Calculated properties

Calculations on VAlO3 in R3c (opposite spins on successive (10-10) layers) with HSEsol yield a calculated band gap of 2.94 eV.

With r2SCAN, we obtain for alpha-mercury sulfide (biaxially strained by -3% in the (0001) plane, cell otherwise fixed) a calculated band gap of 1.23 eV. As measured, unstrained HgS (P3121) has a band gap of 2.0 eV (red form).

With PBE, we obtain for Fe2Ag3Cu2Ga in Pmmm a calculated band gap of 0.00 eV.

Calculations on HfTa2C3 in I4/mmm (-0.8% uniaxial strain along [100]) with PBEsol yield a calculated band gap of 0.00 eV.

With r2SCAN, we obtain for FePt2Ni in P4/mmm (at 1.5 GPa) a calculated band gap of 0.00 eV.

Calculations on Zr6VTe2 in P-62m with PBE yield a calculated band gap of 0.00 eV.

Calculations on a sheet of tin monoxide (SnO) with HSE06 yield a calculated band gap of 3.99 eV.

Calculations on TiCu2Al in P4mm with r2SCAN yield a calculated band gap of 0.00 eV.

Calculations on ordered YIn0.5Ga0.5O3 in P-6m2 (at a pressure of 16 GPa) with MS2 yield a calculated band gap of 3.05 eV.

Calculations on Nb2MoSi6 in C222 (under biaxial strain of -2.25% in the (001) plane) with TPSS yield a calculated band gap of 0.00 eV.

With GLLB-SC, we obtain for lead metastannate (PbSnO3) in P4mm a calculated band gap of 3.02 eV. When PbSnO3 (Fd-3m) is measured, the band gap is 2.8 eV (powder, UV-vis diffuse reflectance).

Calculations on zinc-blende aluminum phosphide (under biaxial strain of -1.6% in the (001) plane) with PBE+D3(BJ) yield a calculated band gap of 1.47 eV. As measured, unstrained AlP (zincblende, F-43m) has a band gap of 2.45 eV (298 K, indirect).

Calculations on InB2N2Sb in Cm with PBE+D4 (remark: doubtful: the gap is so narrow that the bands may be crossed or inverted) yield a calculated band gap of 0.12 eV.

Calculations on Co2InSb in Fm-3m (at a pressure of 4 GPa) with PBE yield a calculated band gap of 0.00 eV.

With PBE+D3(BJ), we obtain for ordered W0.25Mo0.75S1.75Se0.25 in P3m1 (-4.5% uniaxial strain parallel to [1-100]) a calculated band gap of 0.69 eV.

With PBE0@PBE, we obtain for hexagonal rubidium antimonide in P63/mmc (under biaxial strain of -2.4% in the (0001) plane) (remark: doubtful: the step to a band edge, which was taken from another method's bands, may not hold here) a calculated band gap of 1.29 eV. Experiment gives Rb3Sb (cubic, Li3Bi type, Fm-3m) a band gap of 1.0 eV (p-type).